First-principles data

Q: What does hybrid DFT (HSE06) give for orthorhombic Nb$_6$PbS$_{16}$ (space group No. 38)?
A: The volume is 22.7 Å3/atom.

Q: What does optPBE-vdW give for hexagonal AgLiSi$_2$ (space group No. 187)?
A: The elastic stiffness c44 is -4.17 GPa.

Task: estimate the PET-OMat-S (machine-learned potential) result for monoclinic copper zinc silicon sulfide (space group No. 7) (under uniaxial strain of -1% in the [100] direction).
Answer: volume 18.3 Å3/atom
Experiment gives unstrained Cu2ZnSiS4 (Pmn21) a volume of 18.26 Å³/atom (296 K, diffraction).

Task: estimate the rVV10 result for triclinic C$_5$H$_6$N$_2$O$_5$ (space group No. 2) (remark: doubtful).
Answer: CBM effective mass 6.21 m₀

Q: What does r2SCAN+SOC give for Ti2MoGe6 (space group C222) (+1% biaxial strain in the (001) plane)?
A: The electronic DOS in a window of about ±0.2 eV centered on the Fermi energy is 0.311 states/eV per atom, the energy relative to the unstrained structure is 2.944 meV/atom and the mean in-plane stress σ$_∥$ (positive = tensile) is 2.952 GPa.

Task: estimate the DFT (LDA) result for rhombohedral SrBaSTe (space group No. 160).
Answer: formation energy from the elements -2.12 eV atom⁻¹

Q: What does DFT (LDA) give for Bi2Te3-type In2Te3 (space group R-3m)?
A: The electronic DOS in a window of about ±0.2 eV centered on the Fermi energy is 0.305 states/eV per atom.

Q: What does hybrid DFT (HSE06) give for monoclinic Ag$_2$CuRbSe$_2$ (space group No. 12)?
A: The calculated direct gap E$_g$,dir is 2.926 eV and the orientationally averaged effective hole mass (harmonic average) is 0.677 m₀.